When gallium antimonide is calculated with DFT (PBEsol) (remark: doubtful: the gap is so narrow that the bands may be crossed or inverted), the calculated Eg^dir is 0.064 eV. In the lab, it shows a band gap of 0.8 eV (80 K, optical absorption edge).

We ran HSE06@PBE on a nanosheet of In2GaSe3 (uniaxial ε = -0.5% along the shortest lattice translation) and found that its calculated Eg^dir is 2.579 eV.

We ran GLLB-SC on ZrPtS4 (space group P-3m1) and found that its calculated Eg^dir is 1.707 eV.

We ran GW (G₀W₀@PBE) on oldhamite (calcium sulphide) and found that its calculated Eg^dir is 5.167 eV. In experiments on it, the smallest direct gap is 5.3 eV.

When Ba2SrZr3O9 (space group Cmmm) (pressurized to 20 GPa) is calculated with DFT (PBEsol), the calculated Eg^dir is 3.410 eV.

When ferroelectric LN (-2% [1-100] uniaxial strain) is calculated with AM05, the calculated Eg^dir is 3.464 eV. As measured, unstrained LiNbO3 (R3c) has a smallest direct gap of 3.8 eV (single crystal, optical absorption).

We ran LDA (VWN) on titania(B) (space group C2/m) (ε_biax = +3% in the (001) plane) and found that its calculated Eg^dir is 2.824 eV. As measured, unstrained TiO2 (anatase, I41/amd) has a smallest direct gap of 3.98 eV (experiment quoted from earlier work).

When a sheet of WMoO6 is calculated with DFT (PBE) (remark: doubtful: the gap is so narrow that the bands may be crossed or inverted), the calculated Eg^dir is 0.927 eV.